First-principles data

rhombohedral SnGeTe2 in R-3m, +2.4% biaxial strain in the (0001) plane by LDA => V/N 29 A^3/atom
Hf3Zr2N5 in R-3m by MACE-MPA-0 (machine-learned potential) => V/N 12 A^3/atom
monoclinic PdNiGe2 in P2_1/m, -1% biaxial strain in the (001) plane by PBE => V/N 15 A^3/atom
monoclinic SnSi2O6 in C2/c, +1% biaxial strain in the (100) plane by PBEsol => V/N 12 A^3/atom
hexagonal NbMoCu6 in P-6m2, at 8 GPa by PBEsol => V/N 12 A^3/atom
rhombohedral Ag4AsF in R-3m by PBEsol => V/N 17 A^3/atom
graphite (C) in P6_3/mmc, -0.5% biaxial strain in the (0001) plane by LDA => V/N 8 A^3/atom [experiment: unstrained C (P63/mmc): volume = 8.82 Å³/atom (diffraction)]
rhombohedral Li2NbOsS6 in R-3 by SevenNet-l3i5 (machine-learned potential) => V/N 18 A^3/atom
ZrTi3Si4 in Pm, +2.4% biaxial strain in the (100) plane by PBE => V/N 16 A^3/atom
rhombohedral Zr2CO in R-3m by SevenNet-0 (machine-learned potential) => V/N 13 A^3/atom
tetragonal PdO by PBEsol => V/N 12 A^3/atom [experiment: volume = 12.23 Å³/atom (diffraction)]
orthorhombic La4AgMnO8 in Cmmm by PBE+U => V/N 15 A^3/atom
trigonal Sc2GaN3 in P-3m1 by LDA => V/N 10 A^3/atom
VNbO4 in Cmmm, -2% biaxial strain in the (100) plane by PBE => V/N 11 A^3/atom
hexagonal close-packed Zn by LAK => V/N 15 A^3/atom [experiment: volume = 15.21 Å³/atom (diffraction)]
hexagonal HfN in P6_3/mmc, at 15 GPa by LAK => V/N 11 A^3/atom [experiment: HfN (Fm-3m) at ambient pressure: volume = 11.53 Å³/atom (diffraction)]